Compound; Space group; System; Functional; Volume [Å³ per atom]; measured
CuSbSeTe; P3m1, No. 156; -; r²SCAN+rVV10; 26; -
Hf3S5; P-1, No. 2; -; r²SCAN+rVV10; 20; -
CaCuMgSe4V; P1, No. 1; -; r²SCAN; 21; -
LaO5W; P-1, No. 2; -; r²SCAN+rVV10; 13; -
BCo6Pd2; P4/mmm, No. 123; -; r²SCAN; 12; -
CrF7V; P-1, No. 2; -; r²SCAN+U+rVV10; 12; -
BiHgLi; F-43m, No. 216; -; r²SCAN+rVV10; 27; -
Fe8Ge2Si9; P4/mmm; -; r²SCAN; 12; -
FeHfSi3; Immm, No. 71; -; r²SCAN; 14; -
CaRuInGe2; Pbcm; -; r²SCAN; 22; -
BI6Na3; C2/m, No. 12; -; r²SCAN; 39; -
CsHgF2; P4/nmm; -; r²SCAN; 24; -
SrNiHf2O6; Cmcm; -; r²SCAN+U; 13; -
C2ReTa2; I4/mmm, No. 139; -; GGA-PBEsol; 12; -
Ga2O4SnV; P-1, No. 2; -; r²SCAN+U+rVV10; 13; -
Y6CrGe; Pm; -; r²SCAN; 28; -
GeSb2Se6; P-1, No. 2; spin-paired calculation; r²SCAN+rVV10; 28; -
Y2BeO4; Pnma; -; r²SCAN; 13; volume 12.98 Å³/atom (diffraction)
MoAlCN; P63mc; -; r²SCAN; 9; -
Al5Gd3O12 garnet; -; -; r²SCAN; 11; -
AgO5RuTa; P2_1/c, No. 14; -; r²SCAN; 12; -
AlBeGeLa2Si; P6_3mc, No. 186; -; r²SCAN; 22; -
BaLa5Ir3; C2/m; -; r²SCAN; 35; -
BaCoInO4; P2_1/m, No. 11; -; r²SCAN+U; 15; -
Au5BeSb3V; Cm, No. 8; -; r²SCAN+rVV10; 20; -
Al3MnN4; P-4m2, No. 115; -; r²SCAN; 11; -
H3IrSc; Cmcm, No. 63; -; r²SCAN; 9; -
FeNi4; I4/m, No. 87; -; r²SCAN; 11; -
B2Be2O5; C2, No. 5; -; r²SCAN; 7; -
GeSeS2; R-3; -; r²SCAN; 29; -
FeLi3N2; Ia-3, No. 206; -; r²SCAN; 9; -
Ba3InN4Sc; P2_1/m, No. 11; -; r²SCAN+rVV10; 22; -